germanium monophosphide (No. 164)
functional: PBEsol+D3(BJ)
V/N: 18.5 Å³/atom
experimental value: GeP (C2/m): volume 20.75 Å³/atom (90 K, diffraction)

In2Sc2Ni (No. 69)
functional: HSE12s
remark: doubtful: the k-mesh, or the interpolation on it, may be too coarse
V/N: 20.5 Å³/atom

Ti6O (No. 162)
functional: DFT (r2SCAN)
V/N: 15.2 Å³/atom
experimental value: volume 15.43 Å³/atom (diffraction)

Ta2WRu (Fm-3m)
functional: DFT (LDA)
V/N: 15.6 Å³/atom

TiPt2Al (No. 225)
functional: PET-OMAD-S (machine-learned potential)
V/N: 14.9 Å³/atom

RuPdGa2 (Fm-3m)
functional: DFT (r2SCAN)
V/N: 13.9 Å³/atom

Zn2TeSe (No. 8), under biaxial strain of +2.4% in the (001) plane
functional: DFT (PBEsol)
V/N: 30.3 Å³/atom

SiGe (No. 51)
functional: GFN1-xTB (tight binding)
V/N: 23.1 Å³/atom

rocksalt calcia (No. 225), P = 8 GPa
functional: CAM-B3LYP
V/N: 13.1 Å³/atom
experimental value: CaO (Fm-3m) at ambient pressure: volume 13.97 Å³/atom (293 K, diffraction)

Zn2As (P4/nmm)
functional: DFT (r2SCAN)
V/N: 17.4 Å³/atom

SrW2O6 (No. 12)
functional: HISS+SOC
V/N: 13.8 Å³/atom

TiNbGe2Si2 (C2)
functional: MACE-MPA-0 (machine-learned potential)
V/N: 15.3 Å³/atom